Tl3AgAu2Ca3 in P-62m by PET-OMAD-S (machine-learned potential) => bulk elastic modulus 51 GPa
NbO2 in C2/m by MACE-MPA-0 (machine-learned potential) => bulk elastic modulus 163 GPa; vs lab value: NbO2 (distorted rutile (alpha), I41/a): bulk modulus 230 GPa (powder, equation of state from x-ray diffraction)